crystal & space group & system & theory & remark & result & observed \\
\hline
HgPbO3 & Cmcm & - & SevenNet-0 (machine-learned potential) & without LO-TO splitting & highest phonon wavenumber at q = 0 (without LO–TO splitting) 475 cm^-1 & - \\
barium hexaboride (BaB₆) & Pm-3m, cubic & - & DFT-PBEsol & - & mean atomic volume 10.9 A^3/atom & volume 11.11 Å³/atom (diffraction) \\
As1 In5 N1 P3 & P1, triclinic & P1 atomic arrangement & PBE+D3(BJ) & - & heat of formation -0.09 eV per atom & - \\
hexagonal-diamond germanium & - & +1.6% uniaxial strain parallel to [11-20] & DFT-PBEsol & - & lattice constant c 6.591 angstrom; crystal density 5.200 g/cm³; average nearest-neighbour interatomic distance 2.461 angstrom; min. Ge–1NN distance 2.461 angstrom; longest Ge–X distance (X = first-shell neighbor) 2.475 angstrom; mean transverse strain ε_trans -0.278 % & Ge (P63/mmc): a = 3.986, c = 6.577 Å (nanostructure, synchrotron X-ray diffraction); unstrained Ge (fcc, Fd-3m): density 5.32 g/cm³ (293 K) \\
Al1 Ga1 In2 O4 & P-3m1, trigonal & - & MACE-MPA-0 (machine-learned potential) & without LO-TO splitting & highest phonon wavenumber at q = 0 (without LO–TO splitting) 585 cm^-1 & - \\
WVS2Se2 & P3m1 & +1% biaxial strain in the (0001) plane & PBE+rVV10L & - & mean density of states in a window of roughly ±0.2 eV centred on EF 0.253 states/eV per atom; spin polarisation near the Fermi level -49.96 %; highest spin moment of any atom 0.778 Bohr magnetons & - \\
CdHgSeTe & R3m & - & DFT-r2SCAN & - & mean atomic volume 32.3 A^3/atom & - \\
WMoO6 & P21 & - & DFT-PBEsol & doubtful & electron effective mass 0.46 m_0 & - \\
Al4 As1 Ga4 P7 & P3m1, trigonal & - & DFT-PBEsol & - & mean atomic volume 20.6 A^3/atom & - \\
kesterite-type CZTSe & - & - & DFT-PBE & - & heat of formation -0.40 eV per atom & formation enthalpy -392 kJ/mol (calorimetry of direct synthesis from the elements) \\
Co7 Pd2 Sn3 & P3m1, trigonal & - & DFT-PBEsol & - & net spin moment 0.75 μB per atom & - \\
Cu3Ni & I4/mmm & - & DFT-r2SCAN & - & cell length a 3.575 angstrom; lattice constant c 6.991 angstrom; crystal density 9.269 g/cm³; average nearest-neighbour interatomic distance 2.500 angstrom; min. Cu–1NN distance 2.500 angstrom; longest Cu–X distance (X = first-shell neighbor) 2.528 angstrom & - \\
cubic rubidium cadmium chloride & - & - & DFT-PBE & - & mean atomic volume 29.3 A^3/atom & RbCdCl3 (Pnma): volume 26.90 Å³/atom (diffraction) \\
NbWMo2S8 & Imm2 & +3% biaxial strain in the (010) plane, other dimensions held & DFT-r2SCAN & - & calculated band-gap energy 0.00 eV & - \\
Ag2 Co1 Sn1 & Pm, monoclinic & - & DFT-PBE & - & mean density of states in a window of roughly ±0.2 eV centred on EF 0.773 states/eV per atom; spin polarisation near the Fermi level -58.47 %; highest spin moment of any atom 1.583 Bohr magnetons & - \\
SiO2 & Pccn & +1% biaxial strain in the (100) plane & PET-OMAD-S+D3(BJ) (machine-learned potential) & - & strain-induced change in total energy 1.596 meV per atom; average in-plane stress (σxx + σyy)/2 (tensile > 0) 1.892 GPa & - \\
S3 Se1 V1 W1 & P3m1, trigonal & (0001)-plane biaxial strain: +1.6%, cell clamped out of plane & PBE+D3(BJ) & - & average nearest-neighbour interatomic distance 2.406 angstrom; min. W–1NN distance 2.423 angstrom; longest W–X distance (X = first-shell neighbor) 2.424 angstrom & - \\
Al6 As1 P2 Sb3 & Pmm2, orthorhombic & - & DFT-PBEsol & - & electron effective mass 0.26 m_0 & - \\
dreyerite (BVO) & - & +1.2% uniaxial strain parallel to [110] & DFT (LDA) & - & mh* (harmonic average over directions) 0.748 m_0; strain-induced change in total energy 0.168 meV per atom; tension-positive uniaxial stress 0.326 GPa & - \\
Ag1 Br3 K2 & P-3m1, trigonal & - & DFT-PBEsol & - & heat of formation -1.34 eV per atom & - \\
Cl1 Co1 N2 Zr1 & F222, orthorhombic & +3.6% biaxial strain parallel to (001) & DFT-PBEsol & - & net spin moment 0.00 μB per atom & - \\
Pb2ZrTiO6 & Pmm2 & +1% biaxial strain in the (100) plane & DFT-PBEsol & - & strain-induced change in total energy 1.403 meV per atom; average in-plane stress (σxx + σyy)/2 (tensile > 0) 1.812 GPa & - \\
Al4 As3 Sb1 & R3m, rhombohedral & +3.6% biaxial strain parallel to (10-10) & GFN1-xTB (tight binding) & - & strain-induced change in total energy 17.76 meV per atom; average in-plane stress (σxx + σyy)/2 (tensile > 0) 3.402 GPa & - \\
SnHgS2 & R3m & - & rev-vdW-DF2 & without LO-TO splitting & highest phonon wavenumber at q = 0 (without LO–TO splitting) 293 cm^-1 & - \\
Ge1 O6 Pb2 & C2, monoclinic & - & MACE-MPA-0 (machine-learned potential) & without LO-TO splitting & highest phonon wavenumber at q = 0 (without LO–TO splitting) 685 cm^-1 & - \\
AlB3N2Sb2 & P3m1 & - & SevenNet-0 (machine-learned potential) & - & mean atomic volume 12.9 A^3/atom & - \\
Ga1 Sn1 & I-4m2, tetragonal & - & PET-MAD-S 1.6 (machine-learned potential) & - & mean atomic volume 23.0 A^3/atom & - \\
Mn12 Mo4 Re12 W1 & I-43m, cubic & - & DFT-PBE & - & mean atomic volume 13.4 A^3/atom & - \\
O8 Si3 Sn1 & Cmmm, orthorhombic & +2% biaxial strain parallel to (001) & DFT-PBE & - & mean atomic volume 9.4 A^3/atom & - \\
Hg1 S2 Se1 Zn2 & P3m1, trigonal & - & HSE03 & - & calculated band-gap energy 0.86 eV & - \\
tungsten triselenide (WSe₃) & P4/ncc, tetragonal & -1% biaxial strain parallel to (001) & r²SCAN+D3(BJ) & - & cell length a 6.113 angstrom; lattice constant c 12.13 angstrom; crystal density 6.168 g/cm³; average nearest-neighbour interatomic distance 2.339 angstrom; min. W–1NN distance 2.238 angstrom; longest W–X distance (X = first-shell neighbor) 2.440 angstrom & - \\
Sc2O3 & R-3c & at 15 GPa & rigid-ion Morse (force field) & - & mean atomic volume 11.1 A^3/atom & Sc2O3 (Ia-3) at ambient pressure: volume 11.92 Å³/atom (diffraction) \\